* lead(IV) fluoride (PbF4), 2D form: DFT (LDA) ionization energy 10.84 eV
* LaY (P-6m2, No. 187): DFT (LDA) frequency of the lowest Γ-point optical mode (negative values denote imaginary frequencies) 50.25 cm^-1
* ordered PtS1.5Se0.5, 2D form: DFT-PBE (remark: doubtful) ionization energy 5.89 eV
* GaAlSe3 (C2/m), -1% biaxial strain in the (001) plane: DFT-PBE average volume per atom 22.7 Å³ per atom
* SrNbO3 (Pm-3m), on the lattice of SrFeO3: PET-OMat-S (machine-learned potential) speed of sound (longitudinal, polycrystalline) 8.249 km s⁻¹, transverse sound velocity v_t of the polycrystalline aggregate 3.765 km s⁻¹, Debye temperature (elastic) 553.6 K
* TaRuCoTi (P4mm, No. 99): PET-OMat-S (machine-learned potential) average volume per atom 14.7 Å³ per atom
* dialuminum trisulfide (Al2S3) (Cc, No. 9), keeping the Al2Se3 lattice: PBE0@PBE calculated energy gap 4.35 eV; vs measured: unstrained Al2S3 (α, P61): band gap = 4.1 eV (300 K)
* Ta2NbWO8 (C2/m, No. 12), under biaxial strain of +2.4% in the (001) plane, other dimensions fixed: DFT-PBE density of states N(E) averaged over approximately E_F ± 0.4 eV 0.501 states/eV per atom, average of the two in-plane principal stresses (tension taken as positive) 11.53 GPa
* Tl2InGaSe4 (I-42m): mBJ CBM effective mass 0.46 m_0
* PbHfO3 (Amm2): SevenNet-0 (machine-learned potential) average volume per atom 14.6 Å³ per atom; vs measured: PbHfO3 (Pbam): volume = 14.12 Å³/atom (diffraction)
* LiCuH2 (R-3m, No. 166), initial space group R-3m: MACE-MPA-0 (machine-learned potential) formation enthalpy -0.16 eV per atom
* Cu4In3AlO8 (P2/m, No. 10), under uniaxial strain of +1% in the [001] direction: DFT-r2SCAN CBM effective mass 0.50 m_0
* TaNb5C6 (P-6m2, No. 187): PET-OMAD-S (machine-learned potential) modulus of rigidity (Hill average) 114.2 GPa, modulus of elasticity (Hill average) 299.2 GPa, C11 428.1 GPa, C12 148.8 GPa, C13 157.9 GPa, C33 606.1 GPa
* MgZn6O7 (C2/m, No. 12): DFT-PBEsol frequency of the lowest Γ-point optical mode (negative values denote imaginary frequencies) 117.3 cm^-1
* Mg2CdCo3O6 (R3, No. 146): DFT-PBEsol (remark: not the ground state) ρ 4.947 g/cm³, nearest-neighbor distance averaged over all atoms 1.965 Å, lattice parameter along the a axis 5.663 Å, lattice parameter c 15.73 Å, mean Co-site bond distance (CN = 4) 1.968 Å
* AlB7N8 (Cm, No. 8), under 2 GPa pressure: DFT (LDA) (remark: doubtful) harmonic mean of the directional hole effective masses 1.076 m_0
* CsRbHfF6 (P3m1, No. 156), +3% strain along [11-20], no Poisson relaxation: DFT-PBE nearest-neighbor distance averaged over all atoms 2.255 Å, shortest F nearest-neighbour distance 2.017 Å, maximum distance from F to its first-shell neighbors 2.025 Å
* Co4InTl (P-6m2, No. 187): PET-OMat-S (machine-learned potential) average volume per atom 14.5 Å³ per atom
* Sc2InAlO6 (R3, No. 146), R3-ordered, unlike-pair fraction 23%: DFT-PBEsol (remark: doubtful: it includes the strain energy of another functional's geometry) formation enthalpy -3.01 eV per atom
* L12 PtNi3 (Pm-3m, No. 221): LAK (remark: doubtful: it includes the strain energy of another functional's geometry) formation enthalpy -0.13 eV per atom
* vacancy-ordered double perovskite caesium hexachlorogermanate, keeping the Cs2SnCl6 lattice: DFT-r2SCAN calculated energy gap 2.72 eV
* PbSi2Ge3 (I-4m2, No. 119): AM05 (remark: doubtful) density of states N(E) averaged over approximately E_F ± 0.2 eV 0.055 states/eV per atom
* YSc2Al3N6 (Cm, No. 8): PET-OMat-S (machine-learned potential) (remark: without LO-TO splitting) highest phonon wavenumber at q = 0 (without LO–TO splitting) 719 cm^-1
* BaSrZr2O6 (Amm2, No. 38), (001) in-plane biaxial strain of +1.5%: SevenNet-l3i5 (machine-learned potential) strain energy per atom 5.766 meV per atom, average of the two in-plane principal stresses (tension taken as positive) 3.992 GPa
* InGa3Al2N6 (Cm), -0.75% biaxial strain in the (001) plane: DFT-PBE CBM effective mass 0.19 m_0
* ordered Hf0.5Zr0.5Se2 (I-4m2, No. 119): MACE-MPA-0 (machine-learned potential) (remark: without LO-TO splitting) highest phonon wavenumber at q = 0 (without LO–TO splitting) 147 cm^-1
* ordered PbS0.5Se0.5, 2D form, under an in-plane biaxial strain of +0.75%: WC strain energy per atom 1.146 meV per atom, average in-plane stress (tensile positive) 0.540 N/m
* diarsenic pentaselenide (As2Se5) (Fdd2, No. 43), keeping the P2Se5 lattice: DFT-PBEsol nearest-neighbor distance averaged over all atoms 2.376 Å, mean As-site bond distance (CN = 4) 2.544 Å
* SnGe10Si (Pm), +0.75% shear strain between [001] and [010]: GFN1-xTB (tight binding) density of states N(E) averaged over approximately E_F ± 0.4 eV 0.076 states/eV per atom, strain energy per atom 0.131 meV per atom, τ 0.224 GPa
* RuCoPtNi (Pmmm, No. 47), keeping the FeCoPtNi lattice: DFT-PBEsol nearest-neighbor distance averaged over all atoms 2.544 Å, mean Ru-site bond distance (CN = 12) 2.564 Å
* hexagonal GdH3O3, (0001) in-plane biaxial strain of +0.5%: DFT-PBE strain perpendicular to the (0001) plane -0.335 %
* Be2Zn2STe3 (Cm), +3% biaxial strain in the (001) plane, other dimensions held: HSE06@PBE calculated energy gap 2.00 eV